DFT results

With rev-vdW-DF2, we obtain for orthorhombic FeLuO3 a spin magnetic moment μS on the iron atom of 3.48 μB. When FeLuO3 (P63cm) is measured, the ordered moment is 2.84 μB (for Fe, 6 K, neutron diffraction). Calculations on iron pyroborate (space group #2) with optB86b-vdW yield a spin magnetic moment μS on the iron atom of 3.36 μB. With DFT (PBEsol), we obtain for alpha-iron a spin magnetic moment μS on the iron atom of 2.12 μB. Experimentally, it has an ordered moment of 2.2 μB (bcc, for Fe, 0 K, neutron diffraction). Calculations on rhombohedral bismuth ferrite (space group #161) with rVV10 yield a spin magnetic moment μS on the iron atom of 3.44 μB. In experiments on it, the ordered moment is 4.11 μB (rhombohedrally distorted perovskite, single crystal, for Fe).